Calculations on trigonal SnInBSe<sub>5</sub> in P3, no. 143 with r2SCAN+rVV10 yield a volume of 23.9 Å³ per atom.
With r2SCAN+U, we obtain for monoclinic V<sub>2</sub>TaO<sub>6</sub> in Pc, no. 7 a volume of 10.6 Å³ per atom.
With r2SCAN+rVV10, we obtain for BiCu3SnS4 in P-42m a net spin moment of 0.00 Bohr magnetons per atom.
Calculations on monoclinic Mg<sub>2</sub>Cu<sub>2</sub>O<sub>3</sub> in P2, no. 3 with r2SCAN meta-GGA yield a calculated bandgap of 0.00 eV.
Calculations on trigonal Ga<sub>2</sub>Sc<sub>3</sub> in P-3m1, no. 164 with r2SCAN meta-GGA yield a bulk modulus B of 67 GPa.
With r2SCAN+U, we obtain for monoclinic MoIn<sub>2</sub>O<sub>5</sub> in Cc, no. 9 a net spin moment of 0.00 Bohr magnetons per atom.
Calculations on monoclinic Fe<sub>2</sub>PbO<sub>4</sub> in P2<sub>1</sub>, no. 4 with HSE06 hybrid DFT yield a calculated bandgap of 3.95 eV.
With r2SCAN meta-GGA, we obtain for hexagonal Ni<sub>3</sub>W<sub>3</sub>SiP<sub>2</sub> in P-62m, no. 189 a net spin moment of 0.00 Bohr magnetons per atom.
Calculations on monoclinic V<sub>11</sub>MnN<sub>6</sub>H<sub>2</sub> in Cm, no. 8 with r2SCAN meta-GGA yield a bulk modulus B of 255 GPa.
With r2SCAN+rVV10, we obtain for chalcopyrite ZnSnAs2 in I-42d a crystallographic density D<sub>x</sub> of 5.55 g/cm3, an energy relative to competing phases of -98 meV atom⁻¹ and an atomisation energy per atom of 3.07 eV atom⁻¹. Measurements on ZnSnAs2 (I-42d) find a density of 5.53 g/cm³ (298 K, pycnometry).
With r2SCANh, we obtain for CuRh2O4 in I41/amd a largest local moment of 0.63 μ_B, a net magnetization of 0.00 T and a lowest energy among non-FM spin configurations, referenced to FM of -6 meV per magnetic atom. In the lab, it shows an ordered moment of 0.56 μB (for Cu, reduced by quantum fluctuations, at 4 K, by neutron diffraction, on a powder).
Calculations on hexagonal Rh<sub>2</sub>FeCuO<sub>5</sub> in P-6m2, no. 187 with r2SCAN+U+rVV10 yield a net magnetic moment per magnetic atom with unconstrained spin directions of 0.00 μ_B.
With r2SCAN+rVV10, we obtain for orthorhombic AgSbSe in Pbca, no. 61 a volume of 25.6 Å³ per atom.
With r2SCAN meta-GGA, we obtain for Z-phase TaCrN a largest local moment of 0.89 μ_B, a net magnetization of 0.00 T, an abs(P(E<sub>F</sub>)) of 0.00 % and a lowest energy among non-FM spin configurations, referenced to FM of -10 meV per magnetic atom.
With r2SCAN+rVV10, we obtain for trigonal SnC in P-3m1, no. 164 a volume of 23.2 Å³ per atom.
With r2SCAN meta-GGA, we obtain for tetragonal Co<sub>4</sub>V in I4/m, no. 87 a shear modulus of 102 GPa and a Young's modulus E of 261 GPa.
Calculations on Hf6O12(O2) in P-1 with r2SCAN+rVV10 yield a crystallographic density D<sub>x</sub> of 8.94 g/cm3 and an atomisation energy per atom of 7.42 eV atom⁻¹.
Calculations on orthorhombic MoCrYN<sub>4</sub> in Pnma, no. 62 with r2SCAN meta-GGA yield a volume of 13.2 Å³ per atom.
Calculations on a (102) slab of tetragonal ScBP<sub>2</sub> in I-42d, no. 122 with r2SCAN meta-GGA yield an electron work function of 4.39 eV.
Calculations on Mg5CrAs4 in P3m1 with r2SCAN+rVV10 yield a crystallographic density D<sub>x</sub> of 3.89 g/cm3, an energy relative to competing phases of 65 meV atom⁻¹, an atomisation energy per atom of 3.15 eV atom⁻¹ and an electronic density of states at the Fermi level N(E<sub>F</sub>) of 0.14 per eV per atom.
Calculations on trigonal ZnMg<sub>2</sub>P<sub>2</sub> in P3m1, no. 156 with LAK yield a volume of 18.5 Å³ per atom.
Calculations on the (110) surface of K3TlSc2S6 in C2/m with r2SCAN meta-GGA yield a surface energy of 0.44 J/m2.
Calculations on β-TeO<sub>2</sub> in Pbca, no. 61 (spin polarisation off) with r2SCAN+rVV10 yield a heat of formation of -1.11 eV atom⁻¹. Experimentally, TeO2 (orthorhombic, Pbca) has a formation enthalpy of -323 kJ/mol, or -1.12 eV/atom.
With r2SCAN meta-GGA, we obtain for the (112) surface of MnCo3 in Immm a surface energy of 2.61 J/m2.